Compound; Space group; Case; Functional; Remark; Highest Γ-point phonon frequency [cm-1]; experiment
Mo2 W1; Fmmm; +0.75% biaxial strain in the (001) plane; PBE; without LO-TO splitting; 232; -
B2 RuAl; Pm3̄m; -; r2SCAN; without LO-TO splitting; 325; -
Al1 N1; -; on the lattice of WN; PBEsol; without LO-TO splitting; 856; Al1 N1 (F-43m): highest zone-centre phonon 646 cm⁻¹ (film, infrared spectroscopic ellipsometry)
Bi1 Br6 Cu1 K2; Fm3̄m; at 4 GPa; RPBE; without LO-TO splitting; 209; -
InGaSb2; P3m1; at 0.5 GPa; PET-OMat-S (machine-learned potential); without LO-TO splitting; 193; -
As1 B2 Sb1; P4̄m2; -; LDA; without LO-TO splitting; 684; -
Pb4 Se5 Sn1; I4/mmm; -; PET-MAD-S 1.6 (machine-learned potential); without LO-TO splitting; 147; Pb0.8Sn0.2Se (alloy, Fm-3m): highest zone-centre phonon 49 cm⁻¹ (film, 300 K, infrared reflectance)
trigonal Se; P3221; -2.25% uniaxial strain along [11-20]; MACE-MPA-0+D3(BJ) (machine-learned potential); "doubtful: it relaxed to a cell whose proportions differ from the given one's by over 8%; without LO-TO splitting"; 203; unstrained Se (trigonal, P3121): highest zone-centre phonon 233 cm⁻¹ (vibrational spectroscopy)
Ga1 N1; P6₃/mmc; -; PBEsol; without LO-TO splitting; 595; Ga1 N1 (F-43m): highest zone-centre phonon 552 cm⁻¹
As3 Ga4 P1; P4̄3m; -; PBE+D3(BJ); without LO-TO splitting; 349; -
hcp Hf; P63/mmc; -; r2SCAN; without LO-TO splitting; 94; -
half-Heusler HfNiSi; -; +0.75% uniaxial strain along [001]; optB86b-vdW; without LO-TO splitting; 306; -